[HSE06@PBE] InGa2Al3P6 (Cm): theoretical band gap = 2.19 eV
[PBE+D4] Ga2AlSb3 (P3m1), P3m1-ordered, unlike-pair fraction 33% (remark: doubtful: the cell isn't fully relaxed): energy relative to the P3m1 order with 17% unlike pairs = 0.893 meV/atom
[DFT-PBEsol] ScInAl2O6 (P-3m1): elastic Debye temperature = 677.3 K
[PBE+D3(BJ)] Sc3B5N8 (P3m1): volume = 10.0 Å³ per atom
[PBE+U] Rb2Cu3VF10 (C2/m): formation energy = -2.46 eV per atom
[r2SCAN+rVV10] Sc2O2Se (I4/mmm): formation energy = -3.23 eV per atom
[DFT-r2SCAN] TiWO5 (Pm): lattice constant a = 6.144 Å, lattice constant b = 3.708 Å, lattice constant c = 7.358 Å, density = 6.182 g/cm³, mean distance to the nearest neighbour = 1.857 Å, β of the conventional cell = 92.61 °
[DFT-PBE] SnO2 (P6_422) (remark: doubtful: it includes the strain energy of another functional's geometry): formation energy = -1.26 eV per atom [observed: SnO2 (tetragonal, P42/mnm): formation enthalpy -580.7 kJ/mol (298 K)]
[CHGNet 0.3.0 (machine-learned potential)] MgZnTe2 (P3m1), under biaxial strain of +2.4% in the (0001) plane: volume = 32.5 Å³ per atom
[DFT-PBE] SnSiGe2 (Pmm2), pressure: 2 GPa: volume = 25.0 Å³ per atom
[PBEsol+D3(BJ)] In3SbS2Se4 (Cm): hole mass (harmonic mean over directions) = 0.520 m_e
[PW91] Ta3NbO10 (P4mm): theoretical smallest direct gap = 1.329 eV
[DFT-PBE] t-HfO2: volume = 11.1 Å³ per atom [observed: HfO2 (P21/c): volume 11.53 Å³/atom (diffraction)]
[DFT-PBE] CdZn2In2O6 (R3m), -0.8% biaxial strain in the (11-20) plane: hole mass (harmonic mean over directions) = 1.087 m_e
[Tersoff (force field)] GeSi5 (Imm2), pressure: 6 GPa: volume = 19.3 Å³ per atom
[PET-OMAD-S (machine-learned potential)] PtRh2Al3 (Cmmm): bulk modulus = 192 GPa